Calculated properties

Compound, Space group, Case, measured, Functional, Remark, Result
SnSiC2, P-6m2, -, -, PBE0@PBE, -, theoretical band gap 1.75 eV
Ge5C, P-62m, "biaxial ε_∥ = +1%, (0001) plane", -, GFN1-xTB (tight binding), -, "density of states within about 0.4 eV of the Fermi level 0.082 states/eV per atom; energy relative to the unstrained cell 2.323 meV/atom; mean in-plane stress, positive in tension 1.777 GPa"
Al3P2As, P3m1, -, -, DFT (PBE), -, static dielectric constant 10.8
TaMoS3Se, P3m1, -, -, PBE+D3(BJ), -, volume 18.6 Å³/atom
Ni2ZnPb, Fm-3m, cell parameters taken from Ni2ZnGe, -, DFT (r2SCAN), -, net magnetic moment 0.00 μB/atom
RbFeTe2, C2/c, "+1.5% biaxial strain in the (100) plane, other dimensions held", -, DFT (PBE), -, mean distance to the nearest neighbour 2.864 Å; shortest distance from Rb to its first shell of neighbours 3.798 Å; longest distance from Rb to its first shell of neighbours 3.985 Å
CdI2-type FeBr2, -, -0.5% strain applied along the [11-20] axis, "unstrained FeBr2 (P-3m1): volume 25.63 Å³/atom (293 K, diffraction)", rev-vdW-DF2, -, volume 24.2 Å³/atom
SiC7, P-43m, -, -, DFT (PBEsol), -, volume 6.8 Å³/atom
TaNbCN, P-6, -2% uniaxial strain along [0001], -, DFT (PBE), -, volume 11.8 Å³/atom
MgCu2-type ScNi2, -, "biaxial ε_∥ = +0.5%, (001) plane", -, DFT (PBE), -, "density of states within about 0.2 eV of the Fermi level 0.782 states/eV per atom; energy relative to the unstrained cell 0.406 meV/atom; mean in-plane stress, positive in tension 0.934 GPa"
NaBaF3, Pm-3m, -, -, AM05, -, hole mass (harmonic mean over directions) 2.089 m_e
Fe2Co2PtNi7, Pmm2, "biaxial ε_∥ = +1.5%, (001) plane", -, DFT (PBE), -, theoretical band gap 0.00 eV
Li2CdSiTe4, I-4, -, -, PBEsol+D3(BJ), -, formation energy -0.42 eV/atom
rock-salt PbSe, Fm-3m, -, "volume 28.67 Å³/atom (298 K, diffraction)", DFT (PBEsol), -, volume 28.4 Å³/atom
GeSiO4, C2, -, -, DFT (LDA), doubtful, hole mass (harmonic mean over directions) 3.631 m_e
Sc2Ge2Se2S3, P3m1, "biaxial ε_∥ = -0.5%, (0001) plane", -, DFT (LDA), -, "energy relative to the unstrained cell 0.441 meV/atom; mean in-plane stress, positive in tension -0.694 GPa"
SnSiO4, Cc, -, -, DFT (PBE), -, lattice constant a 12.23 Å; lattice constant b 8.999 Å; lattice constant c 5.130 Å; density 2.713 g/cm³; mean distance to the nearest neighbour 1.737 Å; β of the conventional cell 114.0 °
In2AsAl2N5, R3m, -, -, PBE+SOC, -, density of states within about 0.2 eV of the Fermi level 0.081 states/eV per atom
K2PdC2, P-3m1, +2.4% strain applied along the [0001] axis, "unstrained K2PdC2 (P-3m1): smallest direct gap 2.55 eV (powder, diffuse reflectance)", rSCAN, -, theoretical smallest direct gap 1.729 eV
PdNb2S6, -, "freestanding sheet, +2.4% in-plane biaxial strain", -, PET-OMAD-S (machine-learned potential), -, "energy relative to the unstrained cell 11.64 meV/atom; mean in-plane stress, positive in tension 2.308 N/m"
CaNi2V2O8, R-3, -, -, PBE+U, -, formation energy -2.19 eV/atom
LiInO2, P41212, -, -, DFT (PBEsol), -, lowest optical phonon at the zone centre (negative if imaginary) 44.66 cm⁻¹; mean electronic relative permittivity 3.901; long-wavelength refractive index (mean over directions) 1.975
Al3PAs2, P3m1, +0.5% biaxial strain in the (0001) plane, -, SevenNet-l3i5 (machine-learned potential), -, volume 22.6 Å³/atom
ScGa2AlO6, R3, -, -, SevenNet-l3i5+D3(BJ) (machine-learned potential), without LO-TO splitting, highest zone-center phonon frequency 678 cm-1
Sn7ZnS8, Cm, -, -, rev-vdW-DF2, -, formation energy -0.55 eV/atom
CuCo2, P-6m2, -, -, DFT (LDA), -, density of states within about 0.4 eV of the Fermi level 0.914 states/eV per atom; spin polarisation near the Fermi level -59.91 %; largest spin moment on one atom 1.674 μB
Na2P2Te3S3, Cm, -, -, DFT (PBE), -, volume 30.6 Å³/atom
Mg2Pb, P-3m1, -, "Mg2Pb (Fm-3m): volume 26.38 Å³/atom (293 K, diffraction)", DFT (PBEsol), -, volume 25.0 Å³/atom
PbCdSSe, Pmm2, on the lattice of PbZnSSe, -, DFT (PBEsol), -, hole mass (harmonic mean over directions) 0.573 m_e
cubic TbH2, -, "ε_biax = -2.25% in the (111) plane, all other strains zero", -, LDA (VWN), "not the ground state; doubtful: the cells may differ in a second way, such as a distortion that only some of them made, so their differences needn't come from the stated change", density of states within about 0.2 eV of the Fermi level 3.692 states/eV per atom
Fe2Co2BC, Pm, "ε = +3% along [100], all other strain components zero", -, DFT (PBEsol), -, mean distance to the nearest neighbour 1.903 Å; shortest distance from C to its first shell of neighbours 1.873 Å; longest distance from C to its first shell of neighbours 1.930 Å
AuO2, I41/amd, -, -, PBE+D3(BJ), doubtful, formation energy 0.33 eV/atom